compound; symmetry; case; theory; remark; theoretical band gap [eV]; experiment
Co2IrNi3Ga2; P-4m2; (001) biaxial strain, ε = -0.75%; DFT (PBEsol); -; 0.00; -
alpha-arsenic tritelluride; -; uniaxial strain ∥ [001]: +1%; HSE06+D3(BJ); -; 0.78; unstrained As2Te3 (monoclinic, C2/m): band gap 1.0 eV (0 K)
Au8Ag; I4/mmm; uniaxial strain ∥ [110]: -1%; HISS; -; 0.00; -
YPtMn; Pmma; at the lattice parameters of YNiMn; hybrid DFT (HSE06); -; 0.00; -
YP5; P21/m; +2% uniaxial strain along [100]; TASK; -; 0.57; -
Hf3S5Te; P3m1; -; HSE06+D3(BJ); -; 0.00; -
TlSe-type InGaSe2; I4/mcm; uniaxial strain ∥ [110]: +1.6%; hybrid DFT (HSE06); -; 0.28; -
alpha-lead monoxide; -; -; PBE0-1/3; -; 3.00; band gap 1.9 eV (tetragonal alpha-PbO, optical measurement)
Ni2CuAuS8; C2/m; -; r2SCAN+rVV10; -; 0.00; -
Nb5In3; Cmmm; -; hybrid DFT (HSE06); -; 0.00; -
Mn4NO; I4_1md; -; hybrid DFT (HSE06); not the ground state; 0.00; -
Cs4Au2SbP; Amm2; -; DD-RSH-CAM; -; 1.85; -